| Compound | Symmetry | Case | Theory | Remark | Result | experiment |
|---|---|---|---|---|---|---|
| Sc2RhNi | P4/mmm | - | PBEsol | - | lowest optical phonon at the zone centre (negative if imaginary) 129.6 cm⁻¹ | - |
| Ba$_6$In$_2$ON | Fm-3m | - | PBEsol | - | volume 32.5 Å³/atom | - |
| 2H-Ag | - | +1% biaxial strain in the (11-20) plane | EAM (force field) | - | lowest optical phonon at the zone centre (negative if imaginary) 72.62 cm⁻¹ | - |
| ordered LiMg$_{0.5}$Zn$_{0.5}$As | P-4m2 | - | LDA | - | theoretical band gap 1.08 eV | - |
| Cu$_2$ZrS$_3$ | C2/m | - | r2SCAN | - | mean electron effective mass 0.82 m_e | - |
| BaMgPt$_2$In | I-4m2 | on the lattice of BaMgPt2Al | r2SCAN | - | mean distance to the nearest neighbour 2.799 Å; mean distance from the In site to its 4 nearest neighbours 2.682 Å | - |
| CuInSn | P4$_2$/mmc | - | PBEsol | doubtful | energy relative to the F-43m structure -1.91 meV/atom | - |
| ordered IrGa$_{0.5}$Al$_{0.5}$ | P4/mmm | - | r2SCAN | - | bulk modulus 251 GPa | - |
| Ca$_3$Zn$_3$BiAs$_2$H$_3$ | R3 | - | WC | - | theoretical smallest direct gap 1.093 eV | - |
| CaPbF$_4$ | P4/mmm | - | r2SCAN+SOC | - | energy of mixing from CaF2 and PbF2 in the Fm-3m structure 20.48 meV/atom | - |
| Sc$_2$S$_2$Se | R-3m | - | vdW-DF-cx | - | theoretical smallest direct gap 2.212 eV | - |
| ordered Co$_3$Si$_{0.5}$Ge$_{0.5}$ | Fm-3m | - | PET-OMat-S (machine-learned potential) | - | bulk modulus 163 GPa | - |
| SrHOI | P6$_3$mc | -1% biaxial strain in the (0001) plane | HSE06+BSE | - | refractive index at 589 nm with excitons 2.016 | - |
| ordered AlP$_{0.4}$Sb$_{0.6}$ | I-4m2 | - | PET-MAD-S 1.6 (machine-learned potential) | - | lowest optical phonon at the zone centre (negative if imaginary) 57.81 cm⁻¹; mean lattice thermal conductivity at 300 K 26.74 W/(m K); lattice thermal conductivity across the c axis at 300 K 31.73 W/(m K); mean lattice thermal conductivity at 300 K with a single isotope of each element 27.26 W/(m K) | - |
| HfS2 | R-3m | - | rVV10 | - | volume 23.2 Å³/atom | - |
| Ca4N2ClI | P-6m2 | -3% uniaxial strain along [11-20] | G0W0+BSE | - | binding energy of the lowest direct exciton 0.640 eV; energy of the lowest bright exciton 3.310 eV; refractive index at 589 nm with excitons 2.297 | - |
| Mg$_2$Cd$_5$S$_7$ | R3m | - | PBEsol+D3(BJ) | doubtful: it includes the strain energy of another functional's geometry | formation energy -0.88 eV/atom | - |
| ScCuSn | P6$_3$mc | - | PBEsol | - | volume 18.5 Å³/atom | - |
| SbGa$_3$Se$_4$S$_2$ | Cm | - | HSE06 | - | mean distance from S to its 3 nearest neighbours 2.438 Å | - |
| ordered Cd$_{0.2}$Zn$_{0.8}$S$_{0.8}$Te$_{0.2}$ | R3m | - | PET-MAD-S 1.6 (machine-learned potential) | - | formation energy -0.84 eV/atom | - |
| BaSr3Co2Pd2N2 | Fmmm | - | PBEsol | - | bulk modulus 75 GPa | - |
| KTlS | P3m1 | - | N12 | - | formation energy -0.60 eV/atom | - |
| LaScN2 | No. 156 | - | r2SCAN+SOC | - | formation energy -1.66 eV/atom | - |
| HgTlInSnI4 | Cm | - | HSE06 | - | energy of mixing from HgTl2SnI4 and HgIn2SnI4 in the C2/m structure -0.013 meV/atom | - |
| MgSnAs2 | Pna21 | - | PBEsol | doubtful | mean electronic relative permittivity 11.39; long-wavelength refractive index (mean over directions) 3.375 | - |
| Sr$_2$RuGa | R3m | +1.5% biaxial strain in the (0001) plane | M06-SX | - | density of states within about 0.2 eV of the Fermi level 0.694 states/eV per atom | - |
| MgY$_2$F$_8$ | C2/m | +1.5% uniaxial strain along [010] | r2SCAN+D3(BJ)-ATM | - | lowest optical phonon at the zone centre (negative if imaginary) 115.2 cm⁻¹; mean electronic relative permittivity 2.255; long-wavelength refractive index (mean over directions) 1.502 | - |
| IrCu$_2$ | Immm | - | LDA | - | density of states within about 0.2 eV of the Fermi level 0.670 states/eV per atom; mean Fermi velocity 4.748 10⁵ m/s | - |
| BaBi$_2$S$_4$ | R-3m | - | rVV10 | - | volume 28.5 Å³/atom | - |
| CaYIr$_2$Rh$_2$ | Imm2 | - | PET-OMAD-S (machine-learned potential) | - | formation energy -0.59 eV/atom | - |
| alpha-MgSO$_4$ | - | at 2.5 GPa | PET-OMAD-S (machine-learned potential) | without LO-TO splitting | highest zone-center phonon frequency 1255 cm-1 | MgSO4 (Pnma) at ambient pressure: highest zone-centre phonon = 1256 cm⁻¹ (powder, Raman spectroscopy) |
| CrSiTe$_3$ | R-3 | - | rVV10 | - | formation energy -0.12 eV/atom | - |